When tetragonal AuNb<sub>2</sub> (I4/mcm) is calculated with DFT (r2SCAN) (remark: doubtful: two programs disagree under PBEsol), the theoretical density is 11.55 g/cm3 and the c is 5.223 Å. When Ti3SiGe (Cmcm) is calculated with DFT (r2SCAN), the compression modulus is 107 GPa. We ran DFT (PBEsol) on trigonal C<sub>2</sub>HfIn<sub>2</sub>V<sub>3</sub> (P3m1) and found that its volume per atom is 14.0 Å³/atom. When tetragonal Cd<sub>2</sub>LiScTe<sub>4</sub> (I-42m) is calculated with hybrid DFT (HSE06), the calculated direct band gap is 2.646 eV. When orthorhombic CuMnSc<sub>2</sub>Si<sub>4</sub> (Amm2) is calculated with SevenNet-l3i5 (machine-learned potential), the compression modulus is 103 GPa. We ran PET-OMAD-S (machine-learned potential) on orthorhombic CdMgSe<sub>3</sub>Zn (Imm2) (remark: without LO-TO splitting) and found that its highest-frequency Γ mode without LO–TO splitting is 301 cm⁻¹. When hexagonal C<sub>2</sub>PSeTi<sub>4</sub> (P-6m2) is calculated with MACE-MPA-0 (machine-learned potential) (remark: without LO-TO splitting), the highest-frequency Γ mode without LO–TO splitting is 498 cm⁻¹. When Mg4ZnCdO6 (C2) (+2% uniaxial strain along [010], other dimensions held) is calculated with hybrid DFT (HSE06), the average electron effective mass is 0.30 mₑ. We ran DFT (r2SCAN) on Ag3AsO4 (P-43n) (at 8 GPa) and found that its mean density of states in a window of roughly ±0.4 eV centred on E<sub>F</sub> is 0.248 states/eV per atom. We ran SevenNet-l3i5 (machine-learned potential) on Ta3HfO8 (I4/mmm) (remark: doubtful: the cell's symmetry or starting geometry may have kept it from a lower structure) and found that its compression modulus is 251 GPa. We ran TASK on Ba3Pb2Nb4O15 (P3m1) (remark: doubtful) and found that its reciprocal of the direction-averaged inverse hole effective mass is 2.168 mₑ. When tetragonal Co<sub>3</sub>Ru<sub>3</sub>TaTi (P-4m2) is calculated with r2SCAN+rVV10, the mean density of states in a window of roughly ±0.2 eV centred on E<sub>F</sub> is 1.125 states/eV per atom. We ran DFT (PBEsol) on inverse Heusler CoGeMn<sub>2</sub> (ε<sub>biax</sub> = -2.25% in the (001) plane) and found that its net magnetic moment μ is 0.75 μB per atom. As measured, unstrained CoGeMn2 (F-43m) has a saturation moment per atom of 0.7475 μB (polycrystal, 5 K, SQUID). We ran DFT (PBEsol) on monoclinic Au<sub>2</sub>Bi<sub>2</sub>In (P2<sub>1</sub>/m) and found that its ΔH<sub>f</sub> is -0.07 eV/atom. We ran DFT (PBEsol) on Hg3Zn2S5 (R3m) (-1% biaxial strain in the (11-20) plane) and found that its strain energy is 1.564 meV/atom and its average in-plane stress (tensile positive) is -1.029 GPa. When hexagonal GaNiTa (P-62m) (ε<sub>biax</sub> = -2% in the (0001) plane) is calculated with DFT (PBEsol), the mean density of states in a window of roughly ±0.2 eV centred on E<sub>F</sub> is 0.410 states/eV per atom, the strain energy is 8.368 meV/atom and the average in-plane stress (tensile positive) is -4.881 GPa. We ran PET-OMAD-S (machine-learned potential) on Mg7Se5Te2 (R3m) and found that its volume per atom is 28.1 Å³/atom. We ran DFT (r2SCAN) on monoclinic Ge<sub>2</sub>LaMo<sub>2</sub>O<sub>16</sub>Y<sub>3</sub> (C2) and found that its lattice constant a is 7.302 Å, its unit cell dimension b is 11.15 Å, its c is 7.275 Å, its theoretical density is 5.600 g/cm3, its avg. NN distance r<sub>NN</sub> is 1.877 Å and its angle β between the conventional lattice vectors a and c is 90.16 degrees. When orthorhombic AgScSe<sub>2</sub> (Ama2) is calculated with DFT (PBEsol), the volume per atom is 26.5 Å³/atom. When trigonal PtTe<sub>2</sub> (P-3m1) (ε<sub>biax</sub> = +2% in the (0001) plane) is calculated with DFT-LDA, the calculated band-gap energy is 0.00 eV. When PtTe2 (layered 1T, P-3m1) is measured, the band gap is 0.5 eV (monolayer, scanning tunneling spectroscopy). We ran WC on orthorhombic BGa<sub>2</sub>N<sub>3</sub> (Imm2) (10 GPa) and found that its wavenumber of the lowest-lying optical phonon at the Brillouin zone centre (negative if imaginary) is 183.5 cm⁻¹. When orthorhombic AgCoCuNi (Pmm2) is calculated with DFT-LDA, the mean density of states in a window of roughly ±0.2 eV centred on E<sub>F</sub> is 1.146 states/eV per atom, the avg. Fermi velocity v<sub>F</sub> is 2.377 10⁵ m/s, the near-E<sub>F</sub> spin polarization is -64.41 %, the arithmetic mean of the Voigt and Reuss shear moduli is 62.51 GPa, the VRH-averaged elastic modulus E is 169.5 GPa and the largest local spin magnetic moment μ<sub>spin</sub> is 1.548 μB. When monoclinic Ba<sub>2</sub>Bi<sub>2</sub>O<sub>5</sub> (P2<sub>1</sub>/c) (ε = +1.5% along [010], all other strain components zero) is calculated with DFT (r2SCAN), the avg. NN distance r<sub>NN</sub> is 2.222 Å, the minimum distance from Ba to its nearest neighbors is 2.614 Å and the longest Ba bond length in the first coordination shell is 3.207 Å. We ran LAK on rhombohedral Al<sub>4</sub>CuPt<sub>2</sub> (R-3m) (remark: doubtful: it includes the strain energy of another functional's geometry) and found that its ΔH<sub>f</sub> is -0.83 eV/atom. When monoclinic AgCo<sub>6</sub> (C2/m) is calculated with DFT (PBEsol), the mean density of states in a window of roughly ±0.2 eV centred on E<sub>F</sub> is 1.059 states/eV per atom, the near-E<sub>F</sub> spin polarization is -71.33 % and the largest local spin magnetic moment μ<sub>spin</sub> is 1.684 μB. When monoclinic BiK<sub>2</sub>S<sub>4</sub>Y (P2/m) is calculated with PET-OMAD-S (machine-learned potential), the ΔH<sub>f</sub> is -1.39 eV/atom. When α-Cl<sub>3</sub>Ti (R-3) (lattice parameters set to VCl<sub>3</sub> values) is calculated with r2SCAN+rVV10, the avg. NN distance r<sub>NN</sub> is 2.411 Å and the mean bond length between the Ti site and its 6 nearest neighbours is 2.412 Å. We ran DFT-LDA on Ca2SeF2 (P-3m1) and found that its volume per atom is 17.2 Å³/atom. When monoclinic FeOSe (P2<sub>1</sub>/c) (ε<sub>biax</sub> = -1.2% in the (100) plane) is calculated with hybrid DFT (HSE06), the calculated direct band gap is 3.015 eV, the strain energy is 4.115 meV/atom and the average in-plane stress (tensile positive) is -4.491 GPa. We ran MACE-MPA-0 (machine-learned potential) on Sc4IrNi2Zn (R-3m) and found that its ΔH<sub>f</sub> is -0.61 eV/atom. We ran DFT (r2SCAN) on monoclinic P<sub>3</sub>Sr (C2/m) and found that its lattice constant a is 9.190 Å, its unit cell dimension b is 7.339 Å, its c is 5.750 Å, its theoretical density is 3.367 g/cm3, its avg. NN distance r<sub>NN</sub> is 2.399 Å and its angle β between the conventional lattice vectors a and c is 113.3 degrees. Experimentally, it has a = 9.199 Å (quoted crystal data, on the paper's own axes). We ran vdW-DF3-opt2 on tetragonal AlInNa<sub>2</sub>S<sub>4</sub> (I-4) and found that its average electron effective mass is 0.30 mₑ.